Simulation summary

PET-OMAD-S (machine-learned potential) gives TiTaGe2Si2 in F222 a lowest Γ-point phonon frequency excluding acoustic modes (imaginary reported as negative) of 132.6 cm⁻¹.
rigid-ion Morse (force field) predicts that tetragonal barium titanate (+1.5% biaxial strain in the (001) plane) (remark: doubtful) has a lowest Γ-point phonon frequency excluding acoustic modes (imaginary reported as negative) of 187.2 cm⁻¹.
GGA-PBEsol gives GeSb2Se4 in No. 166 (-1.5% biaxial strain in the (0001) plane) an ε_⊥ (normal to the (0001) plane) of 2.408 %.
GGA-PBE gives the Ag-Cu-Al compound AgCuAl2 in No. 8 a shortest Ag–neighbor distance in the first coordination shell of 2.653 angstrom and a maximum distance from Ag to its first-shell neighbors of 3.019 angstrom.
PET-OMat-S (machine-learned potential) predicts that the In-Ni-Sn compound In2Ni3Sn2 in No. 12 (remark: doubtful: it relaxed to a cell whose proportions differ from the given one's by over 8%) has a heat of formation of 0.03 eV/atom.
rVV10 predicts that Ca2TiSnO6 in P4mm has a crystal density of 4.172 g/cm³, a nearest-neighbor distance averaged over all atoms of 2.028 angstrom, a length of lattice vector a of 3.812 angstrom, a c of 9.387 angstrom and a mean bond length between the Ca site and its 8 nearest neighbours of 2.595 angstrom.
WC+SOC gives tetrataenite (NiFe) a magnetization M of 1.56 Bohr magnetons per atom. Measurements on Fe0.5Ni0.5 (alloy, Fm-3m) find a saturation moment per atom of 1.65 μB (magnetisation).
r2SCAN meta-GGA gives CaSi2 in P4132 an isotropic shear modulus μ (Hill approximation) of 24.64 GPa, a VRH-averaged elastic modulus E of 66.02 GPa, an elastic stiffness c11 of 83.65 GPa, an elastic stiffness c12 of 61.05 GPa, an elastic stiffness c44 of 41.25 GPa and a Poisson's ratio (Hill) of 0.340.
GGA-PBEsol gives PbSnSeTe in No. 160 a length of lattice vector a of 4.380 angstrom, a c of 21.45 angstrom, a crystal density of 7.444 g/cm³, a nearest-neighbor distance averaged over all atoms of 3.046 angstrom, a shortest Pb–neighbor distance in the first coordination shell of 3.076 angstrom and a maximum distance from Pb to its first-shell neighbors of 3.192 angstrom.
GGA-PBEsol gives TaIrO4 in Cmmm (remark: without LO-TO splitting) a top zone-centre optical mode of 738 cm⁻¹.
GGA-PBE gives YMnAu2Sn in P42/mnm a magnetization M of 0.81 Bohr magnetons per atom.
vdW-DF2 predicts that In4PSb3 in P3m1 (+1.6% biaxial strain in the (0001) plane) has an electronic density of states near the Fermi level (within about 0.2 eV) of 0.099 states/eV per atom, an E(ε) − E(0) of 3.797 meV per atom and an average in-plane stress (σ_xx + σ_yy)/2 (tensile > 0) of 0.979 GPa.
r²SCAN+D3(BJ) gives MoReS2Se2 in No. 187 (+1% biaxial strain in the (0001) plane, other dimensions held) a nearest-neighbor distance averaged over all atoms of 2.467 angstrom, a shortest S–neighbor distance in the first coordination shell of 2.417 angstrom and a maximum distance from S to its first-shell neighbors of 2.417 angstrom.
GGA-PBE predicts that the cadmium iron oxide CdFeO2 in No. 123 has a magnetization M of 1.01 Bohr magnetons per atom.
GGA-PBEsol predicts that the indium gallium phosphide InGa2P3 in No. 156 (on the lattice of InGa2As3) has a nearest-neighbor distance averaged over all atoms of 2.472 angstrom and a mean bond length between the P site and its 4 nearest neighbours of 2.518 angstrom.
PBE+D3(BJ) gives Al4SeS3 in No. 156 a lowest Γ-point phonon frequency excluding acoustic modes (imaginary reported as negative) of 26.19 cm⁻¹, a ⟨ε_∞⟩ of 6.179, a directionally averaged long-wavelength refractive index of 2.486 and an extraordinary minus ordinary refractive index of -0.339.